DFT results

With hybrid DFT (HSE06), we obtain for a neutral W vacancy (6-fold site) in V8W5 (R-3m) (52-atom cell) a DOS within ~0.4 eV of E<sub>F</sub> of 0.564 states/eV per atom.

Calculations on Fe3Co4Ni5 (P2/m) with DFT (LDA) yield a DOS within ~0.4 eV of E<sub>F</sub> of 0.996 states/eV per atom, a spin polarization near the Fermi level of -33.17 % and a largest atomic spin magnetic moment of 2.596 μB.

Calculations on manganese incorporated on the titanium sublattice (Mn<sub>Ti</sub>) in TiNiCuZn (F-43m) (1 out of 8) with DFT (r2SCAN) yield a DOS within ~0.4 eV of E<sub>F</sub> of 0.631 states/eV per atom, a spin polarization near the Fermi level of -4.65 %, a total spin moment m<sub>s</sub> of the cell of 4.108 μB and a largest atomic spin magnetic moment of 3.872 μB.

With DFT (r2SCAN), we obtain for HfZr2CoNi2Al3 (Amm2) a DOS within ~0.4 eV of E<sub>F</sub> of 0.623 states/eV per atom and an excess enthalpy over a mechanical mixture of P-62m Zr<sub>3</sub>CoNi<sub>2</sub>Al<sub>3</sub> and P-62m Hf<sub>3</sub>CoNi<sub>2</sub>Al<sub>3</sub> of 0.279 meV atom⁻¹.

With BEEF-vdW, we obtain for niobium incorporated on the zirconium sublattice (Nb<sub>Zr</sub>) in ScZrBi (I4/mmm) (1 out of 10) a DOS within ~0.4 eV of E<sub>F</sub> of 0.971 states/eV per atom.

Calculations on rhodium incorporated on the cobalt sublattice (Rh<sub>Co</sub>) in CuCoGaO<sub>4</sub> (Imma) (1 out of 4) with rMS-RPBEl (remark: not the ground state; doubtful) yield a DOS within ~0.4 eV of E<sub>F</sub> of 0.334 states/eV per atom, a spin polarization near the Fermi level of -54.54 %, a total spin moment m<sub>s</sub> of the cell of 14 μB and a largest atomic spin magnetic moment of 2.771 μB.

Calculations on thallium incorporated on the aluminum sublattice (Tl<sub>Al</sub>) (13-fold site) in MnNi<sub>2</sub>Al<sub>3</sub> (P4/mmm) (1 out of 12) with hybrid DFT (HSE06) yield a DOS within ~0.4 eV of E<sub>F</sub> of 0.339 states/eV per atom, a spin polarization near the Fermi level of -11.18 %, a total spin moment m<sub>s</sub> of the cell of 13.51 μB and a largest atomic spin magnetic moment of 3.886 μB.

Calculations on S substituting for Se (site 2 of 4) in TaPt3Se8 (P-3m1) (1 in 24) with optB88-vdW yield a DOS within ~0.4 eV of E<sub>F</sub> of 0.251 states/eV per atom.

Calculations on a neutral bismuth interstitial (Bi<sub>i</sub>) in La<sub>5</sub>As<sub>4</sub>Bi (I4/mmm) (30 atoms per supercell) with DFT (r2SCAN) yield a DOS within ~0.4 eV of E<sub>F</sub> of 0.180 states/eV per atom.

With DFT (r2SCAN), we obtain for bismuth incorporated on the platinum sublattice (Bi<sub>Pt</sub>) in L12 PtNi<sub>3</sub> (Pm-3m) (1 out of 8) a DOS within ~0.4 eV of E<sub>F</sub> of 1.041 states/eV per atom, a spin polarization near the Fermi level of -69.28 % and a largest atomic spin magnetic moment of 0.879 μB.

With hybrid DFT (HSE06), we obtain for palladium incorporated on the platinum sublattice (Pd<sub>Pt</sub>) (next to 10 Pt and 2 Sc) in ScPt<sub>7</sub> (Fm-3m) (1 out of 28) a DOS within ~0.4 eV of E<sub>F</sub> of 0.726 states/eV per atom.

With DFT (PBEsol), we obtain for a neutral nickel-on-hafnium antisite defect (Ni<sub>Hf</sub>) in Hf<sub>2</sub>PdNi<sub>3</sub>Al<sub>2</sub> (P-4m2) (32 atoms per supercell) a DOS within ~0.4 eV of E<sub>F</sub> of 0.633 states/eV per atom.

Calculations on LaGe<sub>3</sub> (R-3m) with hybrid DFT (HSE06) yield a DOS within ~0.4 eV of E<sub>F</sub> of 0.350 states/eV per atom.

Calculations on WMo (Amm2) with WC yield a DOS within ~0.4 eV of E<sub>F</sub> of 0.598 states/eV per atom.

Calculations on VNi<sub>2</sub>Zn (Cmmm) with DFT (r2SCAN) yield a DOS within ~0.4 eV of E<sub>F</sub> of 0.684 states/eV per atom, a G<sub>Hill</sub> of 90.47 GPa, an isotropic Young's modulus in the Voigt–Reuss–Hill (VRH) scheme of 235.0 GPa, a Poisson's ratio from the Hill-averaged bulk and shear moduli of 0.299, a longitudinal acoustic velocity (polycrystalline average) of 6.133 km/s and a polycrystalline transverse sound velocity of 3.286 km/s.

With hybrid DFT (HSE06), we obtain for Si<sub>4</sub>CGe<sub>3</sub> (Pmm2) a DOS within ~0.4 eV of E<sub>F</sub> of 0.030 states/eV per atom.

With SCAN+rVV10, we obtain for a neutral indium-on-antimony antisite defect (In<sub>Sb</sub>) (site 1 of 2) in In<sub>4</sub>AsSb<sub>3</sub> (P-1) (32 atoms per supercell) a DOS within ~0.4 eV of E<sub>F</sub> of 0.481 states/eV per atom.

Calculations on a neutral aluminum-on-zinc antisite defect (Al<sub>Zn</sub>) in Cu<sub>3</sub>ZnAl<sub>2</sub> (Imma) (24 atoms per supercell) with SOGGA yield a DOS within ~0.4 eV of E<sub>F</sub> of 0.211 states/eV per atom.

With DFT (LDA), we obtain for zinc incorporated on the nickel sublattice (Zn<sub>Ni</sub>) in Mg<sub>2</sub>Ni<sub>3</sub>As (R-3m) (1 out of 12) a DOS within ~0.4 eV of E<sub>F</sub> of 0.503 states/eV per atom.

With rMGGAC, we obtain for Ge<sub>2</sub>BiInTe<sub>5</sub> (P3m1) a DOS within ~0.4 eV of E<sub>F</sub> of 0.240 states/eV per atom.

With DFT (PBEsol), we obtain for Nb<sub>6</sub>AlSn (Pm-3) a DOS within ~0.4 eV of E<sub>F</sub> of 1.171 states/eV per atom.

With r2SCAN+rVV10, we obtain for Sn2TiTe5Se (Cm) a DOS within ~0.4 eV of E<sub>F</sub> of 0.626 states/eV per atom.

Calculations on a neutral selenium-on-manganese antisite defect (Se<sub>Mn</sub>) (7-fold site) in MnSe (R-3m) (24 atoms per supercell) with hybrid DFT (HSE06) (remark: not the ground state; doubtful: the result may owe much to the strain of another method's geometry) yield a DOS within ~0.4 eV of E<sub>F</sub> of 0.185 states/eV per atom and a spin polarization near the Fermi level of 66.30 %.

Experiment gives Ni (Fm-3m) an ordered moment of 0.6 μB (for Ni, reduced to saturation at 0 K). Calculations on hcp Ni with HSE12s yield a DOS within ~0.4 eV of E<sub>F</sub> of 0.276 states/eV per atom, a spin polarization near the Fermi level of -16.41 % and a largest atomic spin magnetic moment of 0.993 μB.

With HSE12, we obtain for cobalt incorporated on the manganese sublattice (Co<sub>Mn</sub>) (site 1 of 2) in WMn<sub>2</sub> (P6<sub>3</sub>/mmc) (12.5% Co doping) a DOS within ~0.4 eV of E<sub>F</sub> of 0.537 states/eV per atom.

Calculations on a neutral missing nitrogen atom (V<sub>N</sub>) (next to 3 Sc and 3 Ti) in Sc<sub>5</sub>Ti<sub>3</sub>N<sub>8</sub> (R-3m) (32 atoms per supercell) with hybrid DFT (HSE06) yield a DOS within ~0.4 eV of E<sub>F</sub> of 0.222 states/eV per atom.

With DFT (PBEsol), we obtain for SrZn<sub>3</sub> (C2/m) a DOS within ~0.4 eV of E<sub>F</sub> of 0.480 states/eV per atom.

With hybrid DFT (HSE06), we obtain for SrPd<sub>2</sub>GaSi (P4/nmm) a DOS within ~0.4 eV of E<sub>F</sub> of 0.466 states/eV per atom.

With DFT (LDA), we obtain for indium incorporated on the germanium sublattice (In<sub>Ge</sub>) (site 2 of 2) in Sn<sub>2</sub>Ge<sub>4</sub>Te<sub>7</sub> (R-3m) (1 out of 16) a DOS within ~0.4 eV of E<sub>F</sub> of 0.432 states/eV per atom.

With rev-vdW-DF2, we obtain for MoSnS<sub>4</sub> (Pmmn) a DOS within ~0.4 eV of E<sub>F</sub> of 0.426 states/eV per atom.

With hybrid DFT (HSE06), we obtain for Mg<sub>2</sub>Sc<sub>3</sub>Ni<sub>3</sub> (P6<sub>3</sub>/mcm) a DOS within ~0.4 eV of E<sub>F</sub> of 0.614 states/eV per atom.

Calculations on a neutral zirconium-on-molybdenum antisite defect (Zr<sub>Mo</sub>) (site 3 of 3) in Zr<sub>2</sub>TiMo<sub>3</sub>N<sub>6</sub> (P312) (36 atoms per supercell) with hybrid DFT (HSE06) yield a DOS within ~0.4 eV of E<sub>F</sub> of 0.257 states/eV per atom.